First-principles data

Formula, Space group, Case, Functional, Remark, Result, experiment
MgIn₂ZrN₄, I-42m, -, HSE06, -, calculated band gap 2.43 eV, -
NbTi₃Si₂Ge₂, Pm, -, PBEsol, -, mean atomic volume 15.2 Å3/atom, -
ordered NbW₀.₅Mo₀.₅, C2/m, -, rVV10, -, mean atomic volume 17.4 Å3/atom, -
AsSeBr, R3m, on the lattice of SbSeBr, r2SCAN+D3(BJ), -, calculated band gap 1.06 eV, -
Ti₄SiO, P2/m, -, vdW-DF2, without LO-TO splitting, top zone-centre optical mode 538 1/cm, -
Cs2Na2ZrS3Se, P1, on the lattice of Cs2Ag2ZrS3Se, PBEsol, -, frequency of the lowest Γ-point optical mode (negative values denote imaginary frequencies) 38.01 1/cm; direction-averaged optical dielectric constant 4.128; directionally averaged long-wavelength refractive index 2.032, -
Ba2CuAuO4, P4/mmm, -1% biaxial strain in the (100) plane, r2SCAN, without LO-TO splitting, top zone-centre optical mode 588 1/cm, -
Y₂PtAl, Amm2, same cell size and shape as La₂PtAl, BEEF-vdW, -, calculated band gap 0.00 eV, -
HfRh₂Cu, P4/mmm, -, optPBE-vdW, -, frequency of the lowest Γ-point optical mode (negative values denote imaginary frequencies) 114.8 1/cm, -
La₃Au₃Bi₂SbH₃, R3, -, PBEsol, -, bulk modulus B 72 GPa, -
ZrPt₂S₂Te₄, P3m1, pressurized to 1 GPa, optB88-vdW, -, density of electronic states g(E) within roughly 0.2 eV on either side of the Fermi level 0.482 states/eV per atom, -
Ti4CO, P2/m, -, vdW-DF2, -, formation energy from the elements -1.30 eV per atom, -
Na₂MnSnSe₄, I-4, -, HSE06, doubtful: it relaxed to a cell whose proportions differ from the given one's by over 8%, formation energy from the elements -0.93 eV per atom, -
ordered AlP₀.₅As₀.₅, R3m, "biaxially strained by +2.25% in the (0001) plane, cell otherwise fixed", GFN1-xTB (tight binding), -, E_strain 10.63 meV atom⁻¹; half-trace of the in-plane stress tensor (compression negative) 3.326 GPa, -
V₆B₃C, Amm2, -, MACE-MPA-0 (machine-learned potential), -, frequency of the lowest Γ-point optical mode (negative values denote imaginary frequencies) 130.6 1/cm, -
ordered Ga₀.₅Al₀.₅As₀.₇₅Sb₀.₂₅, C2, "biaxially strained by -3% in the (001) plane, cell otherwise fixed", r2SCAN+rVV10, -, E_strain 24.29 meV atom⁻¹; half-trace of the in-plane stress tensor (compression negative) -5.737 GPa, -
ordered Mg₀.₆Cd₀.₄Se, I-4m2, same cell size and shape as Mg₃Hg₂Se₅, HSE06, -, average nearest-neighbour interatomic distance 2.609 Å; average distance from the Cd site to its 4 nearest neighbors 2.658 Å, -
Nb5Mn, Cmmm, -, HSE06, -, mean atomic volume 16.7 Å3/atom, -
CaZn2As2, P-3m1, -3% biaxial strain in the (0001) plane, PET-OMAD-S (machine-learned potential), -, E_strain 17.25 meV atom⁻¹; half-trace of the in-plane stress tensor (compression negative) -4.797 GPa, -
ordered In₀.₅Al₀.₅Cl₃, C2, biaxially strained by -0.5% in the (001) plane, r2SCAN+D3(BJ), -, frequency of the lowest Γ-point optical mode (negative values denote imaginary frequencies) 84.52 1/cm, -
ordered Ba₀.₂₅Ca₀.₇₅S, Cmmm, -, r2SCAN, -, ρ 3.124 g cm⁻³; average nearest-neighbour interatomic distance 2.893 Å; lattice constant a 8.360 Å; lattice constant b 11.79 Å; lattice constant c 4.160 Å; average bond length from Ca to its 6 closest atoms 2.913 Å, -
Sc₂Rh₃Ge, R-3m, -, r2SCAN, -, ρ_0λ along c 6.354 10⁻¹⁶ Ω m², -
HfS₂, I4/m, same cell size and shape as TiS₂, HISS, -, calculated minimum direct energy gap 1.788 eV, -
ordered WIn₀.₅Ga₀.₅O₄, Imm2, -, r2SCAN, without LO-TO splitting, top zone-centre optical mode 770 1/cm, -
Y₃SbTe₂, Immm, -, HSE06, -, formation energy from the elements -1.53 eV per atom, -
HfTi₂O, Cmmm, -, MACE-MPA-0 (machine-learned potential), -, isotropic shear modulus μ (Hill approximation) 82.58 GPa; Hill-averaged Young's modulus 214.0 GPa; polycrystalline Poisson's ratio ν (Hill average) 0.296; longitudinal wave velocity of the polycrystalline aggregate 5.879 km s⁻¹; transverse wave speed c_T in a polycrystalline solid 3.167 km s⁻¹; Debye characteristic temperature from elastic data 430.4 K, -
Al₂NP, P-4m2, -, PBEsol, -, bulk modulus B 127 GPa, -
LiIn₃P₂Se₂, P-4m2, -, PBEsol, -, formation energy from the elements -0.52 eV per atom, -
ordered Ga₀.₂₅Al₀.₇₅N, Amm2, -, r2SCAN, -, ρ 4.024 g cm⁻³; average nearest-neighbour interatomic distance 1.895 Å; lattice constant a 3.114 Å; lattice constant b 6.227 Å; lattice constant c 8.798 Å; average distance from the N site to its 4 nearest neighbors 1.906 Å, -
BaScSb, P4/nmm, -, PBEsol, -, bulk modulus B 25 GPa, -
TiWS2Te2, P-6m2, +2% uniaxial strain along [11-20], LDA, -, largest local magnetic moment (spin contribution) 0.000 μ_B, -
K₂PdF₆, P-3m1, -, PBEsol, -, mean atomic volume 14.7 Å3/atom, volume = 14.68 Å³/atom (diffraction)